| formula | space group | case | functional | remark | result | measured |
|---|---|---|---|---|---|---|
| HfNb2N3 | C2/m | - | DFT (r2SCAN) | - | mass per unit volume 10.10 g/cm^3; mean nearest-neighbour distance 2.185 Å; unit-cell parameter a 13.73 Å; lattice constant b 3.125 Å; lattice constant c 6.311 Å; cell angle beta (conventional cell) 99.29 deg | - |
| zinc blende CdTe | #216 | under +3% shear between [110] and [001] | PBE+D3(BJ) | - | E_strain 1.802 meV per atom; shearing stress 0.562 GPa | - |
| Fe2Ni | #225 | - | DFT (PBEsol) | - | lowest ω_opt(Γ) (< 0 if imaginary) 197.1 cm⁻¹ | - |
| δ-ZrH2 | #225 | - | DFT (r2SCAN) | doubtful: the cell is unstable against strain in DFT | elastic tensor component C11 77.15 GPa; elastic tensor component C12 170.4 GPa; elastic tensor component C44 -48.53 GPa | - |
| WMo6CrN8 | Pm | +2% biaxial strain in the (001) plane | PET-OMat-S (machine-learned potential) | - | V/N 10.2 Å³/atom | - |
| HfPbS3 | #62 | -1.5% strain along the [010] axis, no transverse cell relaxation | SevenNet-l3i5 (machine-learned potential) | - | E_strain 1.471 meV per atom; uniaxial stress (+ tensile, − compressive) -1.285 GPa | - |
| AlGaSb2 | #115 | - | AM05 | - | V/N 29.5 Å³/atom | - |
| HfTi5N6 | P-6m2 | - | MACE-MPA-0 (machine-learned potential) | - | Hill-averaged shear modulus GH 173.0 GPa; polycrystalline Young's modulus (Hill) 426.3 GPa; elastic tensor component C11 547.6 GPa; elastic tensor component C12 152.6 GPa; elastic tensor component C13 109.7 GPa; elastic tensor component C33 550.2 GPa | - |
| MgSO4 | Cmcm | - | DFT (LDA) | - | calculated Eg 5.61 eV | - |
| Sc5SbSe2Te7 | #156 | - | r2SCAN+rVV10 | - | E_form -1.28 eV/atom | - |
| cubic perovskite RbGeI3 | - | at 1.5 GPa | HSE06@PBE | - | calculated Eg 0.85 eV | - |
| δ-MoN | #186 | uniaxial strain ε = +3.6% along [0001] | PET-OMAD-S (machine-learned potential) | - | V/N 9.9 Å³/atom | unstrained MoN (P63mc): volume = 10.01 Å³/atom (diffraction) |
| 2H-InCuO2 | #194 | uniaxial strain ε = +3% along [0001] | DFT (PBEsol) | - | V/N 13.8 Å³/atom | unstrained InCuO2 (R-3m): volume = 13.60 Å³/atom (diffraction) |
| KRbH2 | P4/mmm | - | PET-OMat-S (machine-learned potential) | - | Hill-averaged shear modulus GH 7.88 GPa; polycrystalline Young's modulus (Hill) 19.97 GPa; elastic tensor component C11 50.81 GPa; elastic tensor component C12 -4.24 GPa; elastic tensor component C13 -3.80 GPa; elastic tensor component C33 50.34 GPa | - |
| Ag4CuNiIn2 | Pmm2 | - | DFT (PBE) | - | V/N 17.2 Å³/atom | - |
| PbPd2Li | #225 | cell parameters taken from LiPd2Ge | DFT (PBEsol) | - | density of states within about 0.2 eV of the Fermi energy 0.349 states/eV per atom; Fermi velocity averaged over the Fermi surface 9.273 10⁵ m/s; elastic tensor component C11 259.8 GPa; elastic tensor component C12 274.7 GPa; elastic tensor component C44 73.27 GPa | - |
| SnPdAu2 | #187 | - | DFT (PBEsol) | - | V/N 20.2 Å³/atom | - |
| zinc-blende GaSb | F-43m | +3% uniaxial strain along [111] | DFT (PBEsol) | - | V/N 29.1 Å³/atom | - |
| NbTiGe2Si2 | #5 | biaxial ε∥ = -0.8%, (100) plane | DFT (PBE) | - | density of states within about 0.2 eV of the Fermi energy 0.288 states/eV per atom; E_strain 2.154 meV per atom; average in-plane stress (tensile positive) -2.717 GPa | - |
| Ta2O5 | #65 | P2/m starting geometry | DFT (PBE) | - | calculated Eg 2.23 eV | Ta2O5 (phase not stated): band gap = 4.0 eV |
| FeCoNi2 | Cmmm | - | DFT (PBE) | - | density of states within about 0.2 eV of the Fermi energy 0.797 states/eV per atom; Fermi velocity averaged over the Fermi surface 3.167 10⁵ m/s; spin polarization P close to the Fermi level -61.43 %; largest atomic spin magnetic moment 2.704 μ_B; orientationally averaged unscreened plasma frequency 6.076 eV; orientation-averaged ρλ product 7.719 10⁻¹⁶ Ω m² | - |
| chalcopyrite AlCuS2 | - | +2% strain along the [100] axis, no transverse cell relaxation | revPBE+D3(BJ) | - | calculated minimum direct band gap 1.470 eV | unstrained AlCuS2 (I-42d): band gap = 3.49 eV (300 K, optical) |
| Ni2TaHf2Si3 | #8 | biaxial ε∥ = -2.4%, (001) plane | SevenNet-0 (machine-learned potential) | - | V/N 14.5 Å³/atom | - |
| Pb4S2SeTe | Pm | - | rev-vdW-DF2 | - | mass per unit volume 7.675 g/cm^3; mean nearest-neighbour distance 2.912 Å; unit-cell parameter a 4.356 Å; lattice constant b 4.347 Å; lattice constant c 25.12 Å; cell angle beta (conventional cell) 90.18 deg | - |